Computed values

Calculations on triclinic Ag7Al7TcHF32 (P1) with DFT (r2SCAN) (remark: the magnetic order is undecided) yield a highest magnetic moment on any atom of 1.17 μB, a magnetisation μ0M of 0.04 T and an energy by which FM order is favored over the best competing order of 0.0 meV per magnetic atom. With r2SCAN+U+rVV10, we obtain for cubic nickel tin oxide (Ni2SnO4) (Fd-3m) a highest magnetic moment on any atom of 1.70 μB, a magnetisation μ0M of 0.00 T and an energy by which FM order is favored over the best competing order of -5 meV per magnetic atom. With r2SCAN+U, we obtain for orthorhombic MoO(AsO4) (Pnma) a highest magnetic moment on any atom of 0.43 μB, a magnetisation μ0M of 0.00 T and an energy by which FM order is favored over the best competing order of -6 meV per magnetic atom. Calculations on orthorhombic CoRu intermetallic (Pmma) with DFT (r2SCAN) yield a highest magnetic moment on any atom of 1.68 μB, a magnetisation μ0M of 0.00 T, a Fermi-level spin polarization magnitude of 0.00 % and an energy by which FM order is favored over the best competing order of -28 meV per magnetic atom. Calculations on triclinic samarium manganese scandium oxide (Sm2MnScO6) (P-1) with r2SCAN+U (remark: 4f moments left out) yield a highest magnetic moment on any atom of 3.33 μB, a magnetisation μ0M of 0.00 T and an energy by which FM order is favored over the best competing order of -1.9 meV per magnetic atom. With r2SCAN+U+rVV10, we obtain for triclinic Ni(HNO3)(NO3)2 (P1) (remark: the magnetic order is undecided) a highest magnetic moment on any atom of 1.70 μB, a magnetisation μ0M of 0.16 T and an energy by which FM order is favored over the best competing order of 0.0 meV per magnetic atom. Calculations on Nb18Sb11Te31 (P3m1) with r2SCAN+rVV10 (remark: the magnetic order is undecided) yield a highest magnetic moment on any atom of 0.96 μB, a magnetisation μ0M of 0.09 T, a Fermi-level spin polarization magnitude of 28 % and an energy by which FM order is favored over the best competing order of 2 meV per magnetic atom. Calculations on orthorhombic Ti4Al2Bi intermetallic (Fmmm) with DFT (r2SCAN) yield a highest magnetic moment on any atom of 0.76 μB, a magnetisation μ0M of 0.33 T, a Fermi-level spin polarization magnitude of 2 % and an energy by which FM order is favored over the best competing order of 5 meV per magnetic atom. Calculations on Y3NiSn2 (Pnma) with DFT (r2SCAN) (remark: the magnetic order is undecided) yield a highest magnetic moment on any atom of 0.10 μB, a magnetisation μ0M of 0.06 T and a Fermi-level spin polarization magnitude of 4 %. Calculations on Ba3DyRu2O9 (P63/mmc) with DFT (r2SCAN) (remark: 4f moments left out) yield a highest magnetic moment on any atom of 1.36 μB, a magnetisation μ0M of 0.00 T and an energy by which FM order is favored over the best competing order of -19 meV per magnetic atom. Calculations on triclinic nickel indium vanadium oxide (NiIn3V4O16) (P-1) with r2SCAN+U (remark: the magnetic order is undecided) yield a highest magnetic moment on any atom of 1.05 μB, a magnetisation μ0M of 0.04 T and an energy by which FM order is favored over the best competing order of 0.0 meV per magnetic atom. Calculations on rhombohedral YFe3 intermetallic (R-3m) with DFT (r2SCAN) yield a highest magnetic moment on any atom of 2.69 μB, a magnetisation μ0M of 1.20 T, a Fermi-level spin polarization magnitude of 46 % and an energy by which FM order is favored over the best competing order of 103 meV per magnetic atom. Experiment gives it an ordered moment of 1.77 μB (polycrystal, for Fe, 2 K, mean over Fe sites) and a saturation moment per atom of 1.25 μB. Calculations on GdHf3Ti8O23Cl (P1) with DFT (r2SCAN) (remark: the magnetic order is undecided) yield a highest magnetic moment on any atom of 6.79 μB and a magnetisation μ0M of 0.19 T. With DFT (r2SCAN), we obtain for Fe5Ga3 (Cmmm) a highest magnetic moment on any atom of 2.78 μB, a magnetisation μ0M of 1.50 T, a Fermi-level spin polarization magnitude of 12 % and an energy by which FM order is favored over the best competing order of 74 meV per magnetic atom. Calculations on monoclinic nickel vanadium oxide (NiV2O6) (C2/m) with DFT (r2SCAN) (remark: the magnetic order is undecided) yield a highest magnetic moment on any atom of 1.62 μB, a magnetisation μ0M of 0.21 T and an energy by which FM order is favored over the best competing order of 0.0 meV per magnetic atom. With r2SCANh, we obtain for rhombohedral manganese aluminum silicide (MnAlSi62) (R3m) (remark: the magnetic order is undecided) a highest magnetic moment on any atom of 3.51 μB and a magnetisation μ0M of 0.02 T.